Computed values

rutile GeO2 (P42/mnm), +1.6% biaxial strain in the (001) plane by HSE06@PBE → calculated bandgap 3.7 eV; vs measured: unstrained GeO2 (rutile, P42/mnm): band gap = 4.68 eV (10 K, optical absorption)
AgCo$_2$Ti (P4/mmm, tetragonal) by DFT (PBEsol) → electronic density of states near the Fermi level (within about 0.2 eV) 0.694 states/eV per atom, average Fermi velocity 2.242 10⁵ m/s, spin polarization near the Fermi level -82.15 %, maximum site-projected spin moment 0.599 μB
ordered GaAs$_{0.5}$Sb$_{0.5}$ (P3m1, trigonal) by MACE-MPA-0 (machine-learned potential) → atomic volume 27 Å^3/atom
CrScH$_2$ (Pmmm, orthorhombic), fixed ScVH$_2$ cell by DFT (PBEsol) (remark: doubtful) → maximum site-projected spin moment 1.567 μB
PbAsSe, 2D form by r2SCAN meta-GGA → ionization potential 6.0 eV
ordered Ru$_3$Ge$_{0.5}$Si$_{0.5}$ (P4/mmm, tetragonal) by DFT (PBE) → calculated bandgap 0.0 eV
Ba3TaTi2O9 (P4/mmm), -4.5% uniaxial strain along [100], other dimensions held by SevenNet-l3i5 (machine-learned potential) → strain energy per atom 27.52 meV/atom, longitudinal stress in uniaxial tension (+) or compression (−) -15.08 GPa
AlGe$_2$TaO$_6$ (Fm$\bar{3}$m, cubic), external pressure of 7.5 GPa by PET-OMat-S (machine-learned potential) → atomic volume 11 Å^3/atom
PtFeSb (P$\bar{6}$2m, hexagonal), external pressure of 6 GPa by DFT (PBEsol) → electronic density of states near the Fermi level (within about 0.2 eV) 1.227 states/eV per atom, spin polarization near the Fermi level -57.25 %, maximum site-projected spin moment 2.354 μB
NbZrSi2O8 (I-4m2), +3.6% uniaxial strain along [001], other dimensions held by PET-OMat-S (machine-learned potential) → strain energy per atom 19.08 meV/atom, longitudinal stress in uniaxial tension (+) or compression (−) 14.53 GPa
wurtzite SiGe (P63mc) by DFT (PBEsol) → total energy with respect to the Pmna structure 14.61 meV/atom
Li2CuO2 (C2/c) by SevenNet-0 (machine-learned potential) → compression modulus 61 GPa